First-principles data

formula  space group  system  measured  method  remark  result
cubic SrVO3  -  +1% biaxial strain in the (111) plane  unstrained SrVO3 (Pm-3m): volume = 11.32 Å³/atom (diffraction)  PBEsol  -  cell volume per atom 11 A^3/atom
InGa5SbAs5  P3m1  +1% biaxial strain in the (0001) plane  -  r2SCAN  -  perpendicular strain ε⊥ along the (0001) normal -0.384 %
CsFe2SiAs  I4mm  +0.5% biaxial strain in the (001) plane  -  PBEsol  -  a-axis lattice constant 3.687 Å; c-axis lattice parameter 15.36 Å; volumetric mass density 5.528 g cm⁻³; mean nearest-neighbor separation 2.542 Å; minimum first-shell distance around Cs 3.559 Å; longest Cs–neighbour distance in the first coordination sphere 3.687 Å
tungsten diselenide (WSe2)  -  atomically thin sheet  -  PBE  without LO-TO splitting  top zone-centre optical mode 299 1/cm
B27 titanium monosilicide  -  +1.5% uniaxial strain along [001]  -  PBE  -  cell volume per atom 15 A^3/atom
YCoC2  Amm2  -  -  r2SCAN  -  cell volume per atom 12 A^3/atom
ordered Sn0.5Ge0.5  R3m  -  -  MACE-MPA-0 (machine-learned potential)  -  cell volume per atom 29 A^3/atom
ordered Zr0.5Ti0.5O2  I-4m2  +1.5% uniaxial strain along [001]  unstrained Zr0.5Ti0.5O2 (alloy, Pbcn): band gap = 3.65 eV (diffuse reflectance at room temperature)  HSEsol  -  computed E_gap 3.6 eV
YAlN2  R-3m  -  -  PBE  -  bulk modulus B 186 GPa
AlNbC2  P-6m2  -  -  PBEsol  -  cell volume per atom 12 A^3/atom
Pd2AgLi  Fm-3m  -  -  PBEsol  -  avg. Fermi velocity vF 3.308 10⁵ m/s
LaBiAl2O6  Fm-3m  on the lattice of LaLuAl2O6  -  r2SCAN  -  effective mass of electrons 0.26 m₀
KLiH2Se2  P-4m2  -  -  MACE-MPA-0 (machine-learned potential)  -  cell volume per atom 24 A^3/atom
lanthanum yttrium oxide (LaYO3)  P3m1  on the lattice of LaScO3  -  HSE03  -  computed E_gap 5.5 eV
Ag2CuSn  P3m1  at 5 GPa  -  PBEsol  -  cell volume per atom 17 A^3/atom
NaAgCl2  P3m1  -  -  PW91  -  mh* (harmonic average over directions) 1.476 m₀
cadmium(II) chloride (CdCl2)  R-3m  -  band gap = 6.4 eV (single crystal, near-normal-incidence reflectance)  HSE06@PBE  -  computed E_gap 4.7 eV
cubic LaNiO3  -  at 3 GPa  LaNiO3 (R-3c) at ambient pressure: volume = 11.25 Å³/atom (diffraction)  WC  -  cell volume per atom 11 A^3/atom
Cs2CdSnCl6  P4/mmm  -  -  PBE  -  ΔHf -1.5 eV/atom
Mg2ZnO3  I4/mmm  +1.5% shear strain between [001] and [110]  -  PBEsol  -  mean nearest-neighbor separation 2.105 Å; minimum first-shell distance around Zn 2.119 Å; longest Zn–neighbour distance in the first coordination sphere 2.132 Å
BiNb2SbS4  P-3m1  -  -  revPBE  doubtful: it includes the strain energy of another functional's geometry  ΔHf -0.7 eV/atom
AgCu3O2  Cmce  +2% biaxial strain in the (001) plane, other dimensions held  -  r2SCAN+D3(BJ)  -  mh* (harmonic average over directions) 0.607 m₀
K4CdAs2  R-3m  on the lattice of K4ZnAs2  -  r2SCAN  -  computed direct band gap 1.265 eV
WMo3Te8  Pmm2  -1% biaxial strain in the (010) plane  -  rVV10  -  longest Mo–neighbour distance in the first coordination sphere 2.761 Å; perpendicular strain ε⊥ along the (010) normal 0.587 %
c-silicon  -  -  Poisson's ratio = 0.28 (diamond cubic, 300 K, (100) orientation), Knoop hardness = 1150 kgf/mm² (cubic, 298 K), longitudinal speed of sound = 8.95 km/s (298 K, isotropic average from elastic moduli), transverse speed of sound = 5.84 km/s (approximate), Debye temperature = 650 K (diamond)  PBE  -  VRH Poisson's ratio 0.216; empirical-model Hv 9.380 GPa; longitudinal wave velocity of the polycrystalline aggregate 8.686 km s⁻¹; speed of sound (shear waves, polycrystal) 5.228 km s⁻¹; elastic Debye temperature θD 628.7 K
CsLiS  P6_3/mmc  -  -  PET-OMAD-S+D3(BJ) (machine-learned potential)  -  cell volume per atom 25 A^3/atom
Ti2VS2Se4  P3m1  +1.5% uniaxial strain along [1-100], other dimensions held  -  LDA  -  magnetization M 0.1 Bohr magnetons per atom
vanadium digermanide (VGe2)  Pnma  -  -  PBE  -  ΔHf -0.1 eV/atom
nickel monosilicide (NiSi)  Pmmn  -  -  r2SCAN  -  electronic density of states near the Fermi level (within about 0.2 eV) 0.255 states/eV per atom; avg. Fermi velocity vF 6.160 10⁵ m/s
Ba3Ti2SnO9  Cmmm  +1.12% shear strain between [010] and [100]  -  r2SCAN  doubtful  mh* (harmonic average over directions) 1.250 m₀
TiMo2ReS8  P-6m2  +1.5% shear strain between [11-20] and [1-100]  -  SCAN  -  computed E_gap 0.0 eV
Ga7Te10  R32  at 8 GPa  Ga7Te10 (R32) at ambient pressure: volume = 31.10 Å³/atom (diffraction)  PET-MAD-S 1.6 (machine-learned potential)  -  cell volume per atom 26 A^3/atom